Calculated properties

According to r²SCAN, Pt3ZnO6 (platinum zinc oxide) (Cmmm, #65) (+1.5% uniaxial strain along [100]) (remark: doubtful) has a direction-averaged hole mass m_h (harmonic mean) of 0.886 m_e. At the PET-OMat-S (machine-learned potential) level, Ru2Co3Cu5 intermetallic (P-6m2, #187) (remark: without LO-TO splitting) shows a maximum zone-center phonon frequency (no LO-TO splitting) of 275 cm-1. At the mBJ level, LaYO3 (C2/m) (-3% biaxial strain in the (001) plane, other dimensions held) shows an electron effective mass of 2.27 m_e. According to r2SCAN+D3(BJ), Li2AgBi intermetallic (Fm-3m, #225) has a calculated energy band gap of 0.00 eV. At the MACE-MPA-0 (machine-learned potential) level, SnGe (tin germanide) (P6_3mc, #186) shows a total energy with respect to the I-4m2 structure of -139.8 meV atom⁻¹. According to PBEsol, Be2Cd3S4Te (I-4m2) has a direction-averaged hole mass m_h (harmonic mean) of 0.408 m_e, a G_H of 18.46 GPa, an E_VRH of 50.72 GPa, a C11 of 105.6 GPa and a C12 of 34.92 GPa. At the r2SCAN+D3(BJ) level, Ga4Se3Te (P-3m1, #164) shows a unit-cell edge length a of 3.836 angstrom, a unit-cell parameter c of 32.60 angstrom, a density of 5.144 g/cc, a ⟨d_NN⟩ of 2.470 angstrom, a shortest Ga–X distance (X in the first shell) of 2.421 angstrom and a longest Ga bond length in the first coordination shell of 2.601 angstrom. According to PBE, SnSi2 (P3m1) (on the lattice of GeSi2) has a ⟨d_NN⟩ of 2.362 angstrom and a mean bond length between the Sn site and its 4 nearest neighbours of 2.554 angstrom. According to r²SCAN, Y3Si6N11 (P4bm) has a cell volume per atom of 11.9 A^3/atom. At the PBE+D3(BJ) level, copper(II) chloride (CuCl2) (P4/mmm, #123) (remark: doubtful) shows a unit-cell parameter c of 3.733 angstrom. At the AM05 level, Nb3Co2Ni2Si5 (niobium cobalt nickel silicide) (Pmm2, #25) shows a density of states within about 0.4 eV of the Fermi energy of 0.424 states/eV per atom. According to LDA, In3AlSb4 (indium aluminum antimonide) (Pmmm, #47) has an E_form of 0.10 eV per atom. According to PBEsol, Ba3Hf2O7 (barium hafnium oxide) (I4/mmm, #139) (at 1.5 GPa) has a calculated energy band gap of 3.66 eV. At the PBE level, ZnSn3O4 (zinc tin oxide) (P4mm, #99) (at 3 GPa) shows a unit-cell edge length a of 5.411 angstrom, a unit-cell parameter c of 4.573 angstrom, a density of 6.021 g/cc and a ⟨d_NN⟩ of 2.098 angstrom. Measurements on NiSiTi (Pnma) find a volume of 13.19 Å³/atom (diffraction). According to LDA, half-Heusler NiSiTi has a cell volume per atom of 13.6 A^3/atom. According to PET-OMat-S (machine-learned potential), Co2NiFe intermetallic (I4/mmm, #139) has a cell volume per atom of 11.0 A^3/atom. At the GFN1-xTB (tight binding) level, Bi2Se (bismuth selenide) (I4_1/amd, #141) shows a cell volume per atom of 30.3 A^3/atom. At the LDA level, Ni2Cu3 intermetallic (C2/m, #12) (-3% biaxial strain in the (001) plane) shows a calculated energy band gap of 0.00 eV. At the PBE+D4 level, HgAlInTe2Se2 (C2) shows an electron effective mass of 0.12 m_e. According to PET-OMat-S (machine-learned potential), FePt2Mn (Pmmm) has a cell volume per atom of 13.0 A^3/atom. As measured, AlSb (F-43m) has a band gap of 1.6 eV (300 K). At the HSE06 level, wurtzite aluminum antimonide shows a calculated energy band gap of 1.73 eV. At the GLLB-SC level, Al4As3P (Cm, #8) (-2.25% biaxial strain in the (001) plane, other dimensions held) shows a direction-averaged hole mass m_h (harmonic mean) of 0.430 m_e. In the lab, unstrained FePt (P4/mmm) shows an ordered moment of 2.8 μB (for Fe). At the LDA level, iron platinum (FePt) (Pm-3m, #221) (on the lattice of FeCo) shows a density of states within about 0.2 eV of the Fermi energy of 1.315 states/eV per atom, a mean Fermi speed of 4.110 10⁵ m/s, a spin polarization around the Fermi energy of -33.03 % and a maximum spin magnetic moment on a single atom of 1.724 Bohr magnetons. Experimentally, AuGa2 (Fm-3m) has a volume of 18.57 Å³/atom (diffraction). At the MS2 level, AuGa2 intermetallic (Fm-3m, #225) shows a cell volume per atom of 18.7 A^3/atom. At the Stillinger-Weber (force field) level, CdZn2S2Se (I-4m2) (+2% uniaxial strain along [100]) shows a cell volume per atom of 22.8 A^3/atom. According to PET-OMat-S (machine-learned potential), ScNbGe4 (I422) has a B_0 of 79 GPa. At the r²SCAN level, Cd3Hg3STe5 (Pmmm, #47) (at 6 GPa) shows a unit-cell edge length a of 4.077 angstrom, a b-axis length of 5.883 angstrom, a unit-cell parameter c of 12.37 angstrom, a density of 9.008 g/cc, a ⟨d_NN⟩ of 2.849 angstrom and a shortest Cd–X distance (X in the first shell) of 2.699 angstrom. At the PBEsol level, Y2ScGaN4 (yttrium scandium gallium nitride) (P2/m, #10) shows a density of 5.839 g/cc, a ⟨d_NN⟩ of 2.248 angstrom, a unit-cell edge length a of 5.682 angstrom, a b-axis length of 3.255 angstrom, a unit-cell parameter c of 5.767 angstrom and a β angle of the conventional unit cell of 111.7 deg. At the PBE level, Br2N2Sr2Ti (I4/mmm, #139) (at 15 GPa) shows a cell volume per atom of 17.0 A^3/atom. According to PBEsol, Mg2ZnCdO4 (P-4m2) (-2% uniaxial strain along [110]) has a calculated smallest valence-to-conduction band gap at the same k-point of 1.265 eV. At the PBE level, CaHfO2S (P4/mmm) (at 3 GPa) shows a G_H of 70.00 GPa, an E_VRH of 178.2 GPa, a C11 of 357.6 GPa, a C12 of 82.75 GPa and a C13 of 37.49 GPa. At the r²SCAN level, As4B3In (P-43m, #215) (remark: without LO-TO splitting) shows a maximum zone-center phonon frequency (no LO-TO splitting) of 601 cm-1.